First-principles data

At the DFT (PBEsol) level, a sheet of ScSbSeTe2 shows an average distance from each atom to its closest neighbor of 2.866 Å, a thickness t measured between outermost atomic centres of 6.825 Å, a lattice constant a of 4.060 Å and a mean distance between the scandium site and the 6 closest atoms of 2.832 Å. According to DFT (PBEsol), Re3N in P-6m2, #187 (+2% biaxial strain parallel to (11-20)) has a V/N of 12.4 Å^3/atom. According to DFT (PBE), AlSc3Zn2O8 in R-3m, #166 has a hole conductivity effective mass (directional harmonic mean) of 0.946 m_e. According to DFT (PBEsol), Al2LuScO6 in P-3m1, #164 has a hole conductivity effective mass (directional harmonic mean) of 1.082 m_e. At the DFT (PBEsol) level, SnMg2GeO6 in R3, #146 shows a mass per unit volume of 5.378 g cm⁻³, an average distance from each atom to its closest neighbor of 1.955 Å, a lattice constant a of 5.134 Å, a c lattice constant of 13.63 Å and a mean distance between the magnesium site and the 6 closest atoms of 2.091 Å. At the SevenNet-l3i5 (machine-learned potential) level, In3NPAs in P3m1, #156 shows a formation enthalpy of 0.02 eV/atom. According to PET-OMat-S+D3(BJ) (machine-learned potential), ordered CdS0.5Se0.5 in Pmc2_1, #26 has a V/N of 26.9 Å^3/atom. According to RPBE, a two-dimensional structure of Bi2MnTe4 (+3% in-plane biaxial strain) has a net spin moment of 0.71 Bohr magnetons per atom. According to HSE06@PBE, a sheet of ZrI2 has a calculated lowest direct band-gap energy E_dir of 0.880 eV. At the DFT-LDA level, AlPtRhFe in Pmmm, #47 (at 4.5 GPa) shows a net spin moment of 0.90 Bohr magnetons per atom. At the PET-OMAD-S (machine-learned potential) level, VGaC2 in P3m1, #156 shows a lowest zone-center optical phonon frequency (negative if imaginary) of 57.11 cm-1. According to DFT (PBEsol), HfGeSi2O8 in I-4m2, #119 (+1% biaxial strain parallel to (110)) has a calculated lowest direct band-gap energy E_dir of 1.484 eV. At the DFT (PBEsol) level, Fe3PdB2 in Fmm2 shows a V/N of 9.5 Å^3/atom. At the MACE-MPA-0 (machine-learned potential) level, Sc2AlLaO6 in R32, #155 (remark: without LO-TO splitting) shows an ω_max(Γ) of 669 cm-1. At the MACE-MPA-0 (machine-learned potential) level, TaV4CN4 in P3m1 shows a single-crystal elastic constant C44 of 68.26 GPa, a ν_VRH of 0.332, a longitudinal wave velocity of the polycrystalline aggregate of 7.285 km/s, a vt (polycrystal) of 3.654 km/s and a Debye temperature from elastic constants of 578.6 K. As measured, LiCl (Fm-3m) has a volume of 17.00 Å³/atom (diffraction). According to DFT (PBEsol), LiCl in P63mc has a V/N of 20.1 Å^3/atom.